cubic Laves phase LaAl2 / LDA / calculated band gap: 0.00 eV; vs measured: band gap 0 eV (a metal, no gap)
orthorhombic Ga3 In3 P1 Sb5 (space group #25) / MS-PBEl / density of states within about 0.4 eV of the Fermi level: 0.393 states/eV per atom
CrAl (space group P4/nmm) / HSE / calculated band gap: 0.00 eV
orthorhombic perovskite MgTiO3 (space group #62) / HSE / onset of strong absorption (10 per μm): 4.261 eV / reflectance at 589 nm: 15.42 % / refractive index at 589 nm: 2.293 / extinction coefficient at 589 nm: 0.000 / refractive index at 193 nm: 1.595 / extinction coefficient at 193 nm: 1.614; vs measured: MgTiO3 (geikielite (hexagonal), R-3): refractive index 2.19 (mean index)
rhombohedral C2 O1 S1 Zr4 (space group #166) / r²SCAN / formation energy: -1.76 eV/atom
L12 TiCo3 (space group #221) / SevenNet-l3i5 (machine-learned potential) / shear modulus (Hill average): 41.28 GPa / Young's modulus (Hill average): 112.9 GPa / elastic constant C11: 163.7 GPa / elastic constant C12: 130.2 GPa / elastic constant C44: 74.41 GPa / Poisson's ratio (Hill average): 0.367
trigonal Mg1 Se2 (space group #164) / LDA (VWN) (remark: doubtful: it includes the strain energy of another functional's geometry) / energy relative to the Pa-3 structure: 411.6 meV/atom
tetragonal Si10 Ta1 Ti2 V2 (space group #139) / r²SCAN / volume: 13.6 Å³/atom
monoclinic C6 Ti1 Zr5 (space group #12) / r²SCAN / density: 6.309 g/cm³ / mean distance to the nearest neighbour: 2.301 Å / lattice constant a: 5.705 Å / lattice constant b: 9.881 Å / lattice constant c: 5.706 Å / β of the conventional cell: 109.5 °
orthorhombic S3 Sc2 (space group #70), +2.4% biaxial strain parallel to (001), zero out-of-plane strain / r2SCAN+D3(BJ) (remark: doubtful) / mean electron effective mass: 0.52 m_e
cubic perovskite TlNiF3 (space group Pm-3m), +2% biaxial strain in the (110) plane / HSE / calculated band gap: 4.38 eV
tetragonal Cu5 Ga1 Zn2 (space group #139), under uniaxial strain of +2.4% in the [110] direction / MACE-MPA-0 (machine-learned potential) / volume: 12.9 Å³/atom
orthorhombic ordered Cd0.75Hg0.25Te (space group #42), under uniaxial strain of +0.75% in the [110] direction / GGA-PBEsol (remark: doubtful: it relaxed to a cell whose proportions differ from the given one's by over 8%) / hole mass (harmonic mean over directions): 0.068 m_e / energy relative to the unstrained cell: 0.197 meV/atom / uniaxial stress, positive in tension: 0.291 GPa
hexagonal Mo3 S8 V1 (space group #187), under 1.5 GPa pressure / r2SCAN+rVV10 / net magnetic moment: 0.08 μB/atom
BaCaAl4Se4Te4 (space group C222), -0.75% uniaxial strain along [010] / GGA-PBEsol / volume: 29.5 Å³/atom
monoclinic Co2 Hf3 Mn2 (space group #12) / SevenNet-0 (machine-learned potential) / volume: 16.0 Å³/atom
rhombohedral Ga1 In1 O4 Zn1 (space group #160), under biaxial strain of -1.5% in the (11-20) plane / GAM / energy relative to the unstrained cell: 4.139 meV/atom / mean in-plane stress, positive in tension: -3.328 GPa
rhombohedral Co1 Fe2 Mn3 Ni2 (space group #160) / PET-OMat-S (machine-learned potential) / shear modulus (Hill average): 95.55 GPa / Young's modulus (Hill average): 201.1 GPa / elastic constant C11: 238.7 GPa / elastic constant C12: 19.40 GPa / elastic constant C13: -29.85 GPa / elastic constant C33: 276.9 GPa
monoclinic S8 Ta2 Ti1 W1 (space group #10) / r2SCAN+D3(BJ) / mean distance from the W site to its 6 nearest neighbours: 2.432 Å
monoclinic ordered Ge0.375Sn0.375Si0.25 (space group #8) / HSE / volume: 26.2 Å³/atom
orthorhombic Au2 Co1 Ge1 S4 (space group #31) / r²SCAN (remark: not the ground state) / largest spin moment on one atom: 2.367 μB
Pd3Al2Sn3 (space group R-3m) / HSE / volume: 18.6 Å³/atom
PtNi (space group R-3m) / BEEF-vdW / volume: 13.8 Å³/atom
orthorhombic ordered Hg0.2Mg0.8S0.6Se0.4 (space group #44) / PET-MAD-S 1.6 (machine-learned potential) (remark: without LO-TO splitting) / highest zone-center phonon frequency: 376 cm-1
rhombohedral N6 Sc8 Zr1 (space group #148), under 4.5 GPa pressure / r²SCAN / lattice constant a: 5.524 Å / lattice constant c: 23.46 Å / density: 4.298 g/cm³ / mean distance to the nearest neighbour: 2.179 Å / shortest distance from Zr to its first shell of neighbours: 2.278 Å / longest distance from Zr to its first shell of neighbours: 2.278 Å
Fe7Al (space group I4/mmm) / LDA / formation energy: -0.11 eV/atom
trigonal GeSb4Te7, +1.5% [0001]/[1-100] shear strain / HSE / calculated smallest direct gap: 0.553 eV
tetragonal Al2 Se1 Sn1 (space group #122), under 4 GPa pressure / evGW0@r2SCAN / calculated band gap: 1.66 eV
Hf3VS2Se6 (space group P3m1) / LDA / net magnetic moment: 0.09 μB/atom
tetragonal Ag3 Ir4 (space group #139) / HSE (remark: doubtful: it includes the strain energy of another functional's geometry) / formation energy: 0.25 eV/atom
monoclinic ordered Ge1.5Si1.5C (space group #6), under biaxial strain of +0.5% in the (001) plane / GFN1-xTB (tight binding) / density of states within about 0.2 eV of the Fermi level: 0.148 states/eV per atom / energy relative to the unstrained cell: 0.345 meV/atom / mean in-plane stress, positive in tension: 0.680 GPa
trigonal H2 La2 S1 Te1 (space group #164), under uniaxial strain of +2% in the [1-100] direction / GW (G0W0@r2SCAN) / calculated band gap: 2.96 eV